DFT results

spinel Zr3N4
functional: r²SCAN
shear modulus μ: 90.7 GPa
Young's modulus: 239 GPa
ν: 0.32
density: 5.74 g/cm3
hydrostatic bulk modulus: 216 GPa
elastic anisotropy index Aᵁ: 0.32
experimental value: Zr3N4 (Pnma): Young's modulus 171.5 GPa (film, mean of five paired hardness and modulus readings); Zr3N4 (cubic (c-Zr3N4), I-43d): density 7.15 g/cm³; Zr3N4 (cubic, I-43d): bulk modulus 224 GPa

LaYRh4Ge4 in P4/mmm, tetragonal
functional: r²SCAN
shear modulus μ: 68.5 GPa
Young's modulus: 175 GPa
ν: 0.28
density: 8.56 g/cm3
hydrostatic bulk modulus: 131 GPa
elastic anisotropy index Aᵁ: 0.33

MgIr2B2 in I4/mmm
functional: r²SCAN
shear modulus μ: 109 GPa
Young's modulus: 282 GPa
ν: 0.29
density: 12 g/cm3
hydrostatic bulk modulus: 225 GPa
elastic anisotropy index Aᵁ: 0.73

Bi3AsSe3 in P2_1/m, monoclinic
functional: r2SCAN+rVV10
shear modulus μ: 15.7 GPa
Young's modulus: 40.1 GPa
ν: 0.27
density: 7.49 g/cm3
hydrostatic bulk modulus: 27.6 GPa
elastic anisotropy index Aᵁ: 3.6

Ca3Au3In in Pnma, orthorhombic
functional: r²SCAN
shear modulus μ: 21.3 GPa
Young's modulus: 56.9 GPa
ν: 0.33
density: 8.03 g/cm3
hydrostatic bulk modulus: 55.9 GPa
elastic anisotropy index Aᵁ: 0.98

filled skutterudite LaFe4Sb12
functional: r²SCAN
shear modulus μ: 62.8 GPa
Young's modulus: 146 GPa
ν: 0.16
density: 7.84 g/cm3
hydrostatic bulk modulus: 72.4 GPa
elastic anisotropy index Aᵁ: 0.25
experimental value: shear modulus 57 GPa (skutterudite, 298 K, 99% dense), Young's modulus 141 GPa (ultrasound and nanoindentation), Poisson's ratio 0.23 (skutterudite, 298 K, 99% dense), bulk modulus 88.9 GPa (polycrystal, experimental value quoted from Recknagel et al.)

monoclinic AgO
functional: r²SCAN
shear modulus μ: 19.9 GPa
Young's modulus: 55.0 GPa
ν: 0.38
density: 7.60 g/cm3
hydrostatic bulk modulus: 73.3 GPa
elastic anisotropy index Aᵁ: 2.9
experimental value: density 7.4 g/cm³ (pycnometer)

Sc2Rh4Ir2B in I4/mmm, tetragonal
functional: r²SCAN
shear modulus μ: 114 GPa
Young's modulus: 295 GPa
ν: 0.29
density: 11.7 g/cm3
hydrostatic bulk modulus: 233 GPa
elastic anisotropy index Aᵁ: 0.06